Calculated properties

greenockite (CdS), -1.6% uniaxial strain along [11-20]; WC; volume: 24.4 Å³ per atom [lab value: unstrained CdS (P63mc): volume 25.12 Å³/atom (diffraction)]
NbTaO5 (C2/m, no. 12), C2/m order with 100% unlike pairs; DFT (r2SCAN); volume: 17.3 Å³ per atom
GaB2AsSb2 (P3m1, no. 156); DFT-PBE; volume: 20.3 Å³ per atom
ordered Sb2Se0.75Te0.25 (P3m1, no. 156); DFT (LDA); volume: 28.0 Å³ per atom